crystal; symmetry; case; expt.; theory; remark; result
cubic zirconium oxide; Fm3̄m; -; ZrO2 (monoclinic, P21/c): smallest direct gap 5.3 eV (electron energy loss spectroscopy); PBEsol; -; theoretical Eg^dir 3.752 eV
zinc-blende CdSe; F-43m; +2.4% biaxial strain in the (110) plane, other dimensions held; unstrained CdSe (zincblende, F-43m): band gap 1.7 eV (300 K); HSE06; -; theoretical Eg^dir 1.321 eV
CGe₂Si₅; I4̄2m; under +2.25% shear between [110] and [001]; -; LDA; doubtful: the gap is so narrow that the bands may be crossed or inverted; theoretical Eg^dir 0.252 eV
CsRb₂Ir₃S₆; Cm; +2% equibiaxial strain in (001), other strain components zero; -; mBJ; -; theoretical Eg^dir 2.077 eV
CsKTl₂O₂; Cm; -; -; r2SCAN+D3(BJ); -; theoretical Eg^dir 2.029 eV
Ge₂O₃; P2₁/c; -; -; LAK; -; theoretical Eg^dir 2.491 eV
RbCl₂; I4/mmm; -; -; mBEEF; -; theoretical Eg^dir 3.160 eV
Hg2Pb2SSeTe2; Cmm2; -; -; HSE06; -; theoretical Eg^dir 1.556 eV
RbKSb₂S₄; C2; -0.8% isotropic strain within the (001) plane; -; DD-RSH-CAM; -; theoretical Eg^dir 3.024 eV
γ-indium(II) selenide; R3m; -3% isotropic strain within the (0001) plane; unstrained InSe (rhombohedral, R3m): smallest direct gap 1.35 eV; r2SCAN+D4; -; theoretical Eg^dir 1.429 eV
Ga₇PSb₆; I4̄m2; constrained to the Al₇PSb₆ lattice; -; r2SCAN; -; theoretical Eg^dir 0.299 eV
Pb₂BiNbO₆; R3; -; -; r2SCAN; -; theoretical Eg^dir 2.836 eV
4H-stannic sulfide; P6₃mc; -; SnS2 (CdI2 type (C6), P-3m1): smallest direct gap 2.88 eV (direct transition, optical absorption); HSE06; -; theoretical Eg^dir 2.119 eV
Mg₂AgInSe₄; I4̄2m; pressure: 4 GPa; -; r2SCAN0; -; theoretical Eg^dir 3.335 eV
NaYIn₂Br₆; R3; under +1.8% shear between [0001] and [112̄0]; -; HISS; -; "theoretical Eg^dir 4.560 eV; strain energy 0.223 meV per atom; σ_shear 0.114 GPa"
InAl₇N₈; P3m1; constrained to the GaAl₇N₈ lattice; -; PBEsol; -; theoretical Eg^dir 1.538 eV
NiPtO₃; R3̄; -; -; LDA; -; theoretical Eg^dir 0.753 eV
Mg2BeN2; I4/mmm; -; -; revTPSS; -; theoretical Eg^dir 1.500 eV
Pb₂CdSnS₄; R3̄m; -; -; HSE06; -; theoretical Eg^dir 0.810 eV
HfS₃ (hafnium trisulphide); P2₁/m; -3% uniaxial deformation along [010]; HfS3 (monoclinic ZrSe3-type, P21/m): smallest direct gap 2.3 eV (nanostructure, UV-vis-NIR absorption); r2SCAN+D3(BJ); -; theoretical Eg^dir 1.270 eV
MgAl₂S₄ (magnesium thioaluminate); P4̄2m; -; MgAl2S4 (Pnma): band gap 4.33 eV (single crystal, 13 K, optical absorption); LDA (VWN); -; theoretical Eg^dir 2.924 eV
Li₃TaSe₄; P4̄3m; constrained to the Li₃VSe₄ lattice; -; HSE06; -; theoretical Eg^dir 3.835 eV
Sr6ZrO8; Fm-3m; +4.5% uniaxial strain along [111], other dimensions held; -; CAM-B3LYP; -; theoretical Eg^dir 7.998 eV
SbSeBr (antimony selenide bromide); P6₃mc; constrained to the SbSeCl lattice; -; r2SCAN+D3(BJ); -; theoretical Eg^dir 0.980 eV
Te (tellurium); P3₂21; -; Te (hexagonal, P3121): band gap 0.33 eV; r2SCAN; -; theoretical Eg^dir 0.991 eV
InSc₂N₃; I4̄m2; -; -; r2SCAN; -; theoretical Eg^dir 2.268 eV
SrCu₂SiSSe₃; P1; -; -; evGW@r2SCAN; -; theoretical Eg^dir 2.363 eV
GeS₂ (germanium disulphide); I4̄2d; pressure: 2 GPa; -; GW (G0W0@PBE); -; theoretical Eg^dir 3.780 eV
ThNF; R-3m; +2.25% biaxial strain in the (0001) plane; unstrained ThNF (R-3m): band gap 3.0 eV (approximate experimental value); HSE06; -; "theoretical Eg^dir 3.307 eV; strain energy 13.00 meV per atom; half-trace of the in-plane stress tensor (compression negative) 5.700 GPa"
Ba₃In₂O₆; I4/mmm; +2% equibiaxial strain in (110), other strain components zero; -; HSE06; -; theoretical Eg^dir 2.674 eV
HfS₂ (hafnium(IV) sulfide); R3̄m; -; -; DD-r2SCANH; -; theoretical Eg^dir 3.110 eV
Na₂Ti₂O₅ (sodium dititanate); C2/m; -; -; WC; -; theoretical Eg^dir 3.187 eV